Simulation summary

## diamond (carbon), under an applied pressure of 12 GPa
LCBOP (force field) results
cell volume per atom: 5.5 Å3/atom
measured: C (Fd-3m) at ambient pressure: volume 5.67 Å³/atom (313 K, diffraction)

## HfMoCO (No. 156), in the HfMoCN lattice
PW91 results
calculated band gap: 0.00 eV

## MgZnSe2 (No. 166)
PET-MAD-S 1.6 (machine-learned potential) results
formation energy: -0.98 eV/atom

## GaAl2AsSb2 (No. 8)
PBEsol results
remark: without LO-TO splitting
top zone-centre optical mode: 340 cm^-1

## hcp yttrium (No. 194)
r²SCAN results
remark: doubtful: the k-mesh, or the interpolation on it, may be too coarse
density of electronic states g(E) within roughly 0.2 eV on either side of the Fermi level: 1.765 states/eV per atom

## zinc-blende ZnS (No. 216), +3% equibiaxial strain in (001)
LDA results
calculated band gap: 1.88 eV
measured: unstrained ZnS (sphalerite, F-43m): band gap 3.6 eV (at Γ)

## YPd2Sn (No. 225)
WC results
density of electronic states g(E) within roughly 0.2 eV on either side of the Fermi level: 0.509 states/eV per atom
average electron speed at the Fermi level: 5.084 10⁵ m/s

## SnGe (Pmma)
PBEsol results
elastic Debye temperature θD: 240.9 K

## rock-salt barium sulfide (No. 225), -0.75% equibiaxial strain in (111)
revPBE results
cell volume per atom: 34.0 Å3/atom
measured: unstrained BaS (Fm-3m): volume 32.58 Å³/atom (diffraction)

## cubic strontium fluoride (No. 225), (001) plane strained biaxially by -2.4%, remaining dimensions unchanged
PET-OMat-S (machine-learned potential) results
remark: without LO-TO splitting
top zone-centre optical mode: 298 cm^-1
measured: unstrained SrF2 (fluorite, Fm-3m): highest zone-centre phonon 383 cm⁻¹ (300 K)

## MgZn2S3 (No. 119)
revPBE results
hole eff. mass (directional harmonic avg.): 0.491 mₑ

## AlBNP (No. 156), ε_[1-100] = -1.5%, uniaxial
PBEsol results
cell parameter a: 3.122 Å
lattice parameter c: 5.315 Å
ρ_calc: 3.035 g/cm³
average nearest-neighbour interatomic distance: 1.759 Å
d_min(B–first shell): 1.592 Å
longest B bond length in the first coordination shell: 1.592 Å

## body-centered cubic niobium, ε_[110] = -2%, uniaxial
PBEsol results
cell volume per atom: 17.5 Å3/atom
measured: unstrained Nb (Im-3m): volume 17.98 Å³/atom (diffraction)

## SrCaO2 (P4/mmm)
PBEsol results
cell volume per atom: 15.4 Å3/atom

## Ge3C (No. 115)
LDA results
density of electronic states g(E) within roughly 0.2 eV on either side of the Fermi level: 0.108 states/eV per atom

## InB3N4 (No. 215), (001) plane strained biaxially by +1.5%, remaining dimensions unchanged
PBEsol results
average nearest-neighbour interatomic distance: 1.718 Å
d_min(In–first shell): 1.979 Å
longest In bond length in the first coordination shell: 1.979 Å